With GGA-PBEsol, we obtain for VPd (Pmma) a softest optical mode frequency at q = 0 (negative if unstable) of 83.53 cm-1.
With r2SCAN+rVV10, we obtain for trigonal Sn$_{4}$S$_{3}$SeTe$_{4}$ (P3m1, #156) a softest optical mode frequency at q = 0 (negative if unstable) of 14.84 cm-1.
Calculations on rhombohedral YAlO$_{3}$ (R-3, #148) with PET-OMat-S (machine-learned potential) yield a softest optical mode frequency at q = 0 (negative if unstable) of 184.8 cm-1.
Calculations on cubic Ir$_{3}$Rh (Pm-3m, #221) with LDA yield a softest optical mode frequency at q = 0 (negative if unstable) of 143.6 cm-1.
Calculations on LaRh2PtB (P4/mmm) with HSE yield a softest optical mode frequency at q = 0 (negative if unstable) of 76.90 cm-1.
Calculations on MgSiO$_{3}$ post-perovskite (Cmcm, #63) (-1% uniaxial deformation along [010]) with GGA-PBEsol yield a softest optical mode frequency at q = 0 (negative if unstable) of 215.3 cm-1, a mean electronic dielectric constant ε$_{∞}$ of 3.422 and a mean long-wavelength refractive index of 1.850. Experiment gives unstrained MgSiO3 (Pbca) an electronic permittivity of 2.69 (along b, 60 K, polarised infrared reflectance). Experiment gives unstrained MgSiO3 (clinoenstatite) a refractive index of 1.66 (at 589 nm, single value).
Calculations on IrPt4 (I4/m) (-1% uniaxial strain along [110]) with HSE yield a softest optical mode frequency at q = 0 (negative if unstable) of 84.08 cm-1.
With GGA-PBEsol, we obtain for orthorhombic Pb$_{3}$O$_{4}$ (Pbam, #55) (+1.5% (100) biaxial strain, out-of-plane dimension fixed) a softest optical mode frequency at q = 0 (negative if unstable) of 29.56 cm-1, a mean electronic dielectric constant ε$_{∞}$ of 6.743 and a mean long-wavelength refractive index of 2.597. Experiment gives unstrained Pb3O4 (P42/mbc) a refractive index of 2.42 (at 589 nm).